Computed values

CsLiTe (P4/nmm) was studied in HSE06, where its calculated direct band gap equals 3.08 eV and its calculated band-gap energy (incl. SOC) equals 2.74 eV.

the Ir₄GeSb₃(001) surface (P2₁/m) was studied in r2SCAN, where its surface formation energy equals 0.97 J/m2.

Ba₂₄HgZr₅O₃₆ (P1̄) was studied in r2SCAN0, where its ΔHf equals -2.94 eV atom⁻¹.

Within r2SCAN, Hf₂Zr₂C₂O₂N (R3̄m) is found to have a net magnetization of 0.00 μB per atom.

Within r2SCAN, Li₇CaCo₁₀Al₁₂ (Amm2) is found to have a crystallographic density Dx of 3.81 g/cm^3, a cohesive energy Ec of 3.79 eV atom⁻¹ and a D(EF) of 0.372 per eV per atom.

Within r2SCAN+rVV10, the Bi₆RhThO₈(NO₃)₈(001) surface (Cm) is found to have a surface formation energy of 0.15 J/m2.

Bi₂₃MoAs₈Te₂₄ (Cm) was studied in r2SCAN+rVV10, where its signed distance to the hull of all other phases (positive above) equals 103 meV/atom and its D(EF) equals 0.00 per eV per atom.

Within r2SCAN, RbB₄N₄ (P6̄m2) is found to have a crystallographic density Dx of 1.71 g/cm^3, a signed distance to the hull of all other phases (positive above) of 29 meV/atom, a cohesive energy Ec of 6.16 eV atom⁻¹ and a D(EF) of 0.09 per eV per atom.

Ba₁₆Cu₇ThHfTe₇O₄₈ (P4/mmm) was studied in r2SCAN+U, where its crystallographic density Dx equals 6.97 g/cm^3.

The (001) surface of Co5Pt4 (Cmcm) (slab: large) was studied in r2SCAN, where its ΔE_O* (r2SCAN) equals 1.43 eV.

Li₃Zn₄SbS₈ (P4̄) was studied in HSE06, where its calculated energy gap equals 1.77 eV.

paramelaconite (Cu₄O₃) was studied in r2SCAN, where its shear modulus equals 23 GPa and its Young's modulus equals 66 GPa.

ordered Hf₀.₅Zr₀.₅O₂ (I4̄m2) was studied in r2SCAN, where its net magnetization equals 0.00 μB per atom.

CaTi(BO₃)₂ (R3̄) was studied in r2SCAN, where its V/N equals 10.4 A^3/atom.

In₂Zr₆As₃S₆ (P6₃/m) was studied in r2SCAN, where its crystallographic density Dx equals 5.05 g/cm^3, its signed distance to the hull of all other phases (positive above) equals 88 meV/atom, its cohesive energy Ec equals 5.20 eV atom⁻¹ and its D(EF) equals 0.30 per eV per atom.

Sr₂IrSi (R3m) was studied in r2SCAN+rVV10, where its average vacancy-set energy equals 1.42 eV.

YZrRe₃Os (R3m) was studied in r2SCAN, where its ΔHf equals -0.29 eV atom⁻¹.

Cr₄SiB₄ (Immm) was studied in PBEsol, where its crystallographic density Dx equals 6.10 g/cm^3, its signed distance to the hull of all other phases (positive above) equals 17 meV/atom and its D(EF) equals 0.45 per eV per atom.

Within learned potential, on a structure that it relaxed and DFT didn't, the (20-1) surface of WAs2 (C2/m) (slab: large) is found to have a ΔE_H* (MLFF energy and relaxation, not DFT-relaxed) of -0.06 eV, a MLIP adsorption energy of CO at the MLIP-relaxed geometry, without DFT relaxation of -0.79 eV and a machine-learning force field (MLFF) ΔE_ads(H) − ΔE_ads(CO) after MLFF relaxation with no DFT refinement of 0.73 eV.

potassium triniobate (Cmcm) was studied in r2SCAN, where its shear modulus equals 26 GPa and its Young's modulus equals 68 GPa.

Within r2SCAN, the Cu₃Ga₄Se₈(101) surface (P4̄) is found to have a r2SCAN molecular adsorption energy of H₂O of -1.08 eV.

Within r2SCAN+rVV10, NbPt3 (I4/mmm) is found to have a V/N of 15.5 A^3/atom. As measured, NbPt3 (P21/m) has a volume of 15.35 Å³/atom (diffraction).

La₄Y₂O₉ (P2₁/c) was studied in HSE06, where its calculated direct band gap equals 5.95 eV.

Within r2SCAN+U, Fe2O3 (Ia-3) is found to have a V/N of 10.4 A^3/atom. Experimentally, Fe2O3 (R-3c) has a volume of 10.04 Å³/atom (diffraction).